Computed values

tetragonal SrSnC [P4/nmm] / r2SCAN / density of states within about 0.2 eV of the Fermi energy 0.291 states/eV per atom / orientationally averaged unscreened plasma frequency 2.132 eV / Drude plasma frequency for light polarized in the basal plane 2.231 eV / Drude plasma frequency for light polarized along c 1.921 eV / product of resistivity and electron mean free path, averaged over directions 45.15 10⁻¹⁶ Ω m² / bulk resistivity × MFP, basal plane 46.22 10⁻¹⁶ Ω m²
hexagonal wolfram (W) [P6/mmm] / GFN1-xTB (tight binding) / average volume per atom 17.6 Å^3/atom [lab value: W (Im-3m): volume 15.85 Å³/atom (diffraction)]
Fe2Ni2Al [R-3m] / r2SCAN (remark: without LO-TO splitting) / highest-frequency Γ mode without LO–TO splitting 346 1/cm
tetragonal KCuO [I4/mmm] / r2SCAN / average volume per atom 19.5 Å^3/atom [lab value: volume 19.82 Å³/atom (diffraction)]
Ca2TeF2 [I4/mmm], on the lattice of Sr2TeF2 / WC / calculated lowest direct band-gap energy E$_{dir}$ 1.981 eV
cubic Fe$_3$Ge [Pm$\bar{3}$m] / mBEEF / total magnetic moment per atom 1.89 μB/atom [lab value: saturation moment per atom 1.65 μB (cubic L1_2 (ε1), 0 K)]
monoclinic Ga$_3$AlN$_2$As$_2$ [Cm] / PBEsol / average volume per atom 16.1 Å^3/atom
orthorhombic PbSn$_3$S$_4$ [Cmmm] / revPBE0 / calculated energy band gap 0.40 eV
cubic SrPd$_4$Ag [F$\bar{4}$3m] / WC / density of states within about 0.4 eV of the Fermi energy 0.638 states/eV per atom
cubic AgCuZnAl [F$\bar{4}$3m] / PBEsol / formation energy -0.08 eV/atom
orthorhombic IrPdSi$_2$ [Pmn2$_1$] / HSE06 (remark: doubtful: it includes the strain energy of another functional's geometry) / formation energy -0.79 eV/atom
trigonal Mg$_5$ZnO$_6$ [P$\bar{3}$m1], external pressure of 10 GPa / HSE06+BSE / exciton binding energy (lowest direct state) 0.668 eV / index of refraction at 589 nm (excitons included) 1.831
rhombohedral Zn$_4$S$_3$Te [R3m], under uniaxial strain of -1.5% in the [0001] direction / HSE06 (remark: without LO-TO splitting) / highest-frequency Γ mode without LO–TO splitting 340 1/cm
Nb2RuMo [Pmmm] / LDA (remark: without LO-TO splitting) / highest-frequency Γ mode without LO–TO splitting 273 1/cm
cubic MnGa$_4$ [Im$\bar{3}$m], external pressure of 8 GPa / rMS-RPBEl / average volume per atom 16.0 Å^3/atom
Mn2Cd2SSe3 [R3m] / optB88-vdW (remark: not the ground state) / density of states within about 0.2 eV of the Fermi energy 0.268 states/eV per atom / spin polarisation in the vicinity of the Fermi level 43.91 % / maximum atom-resolved spin moment 4.306 μ_B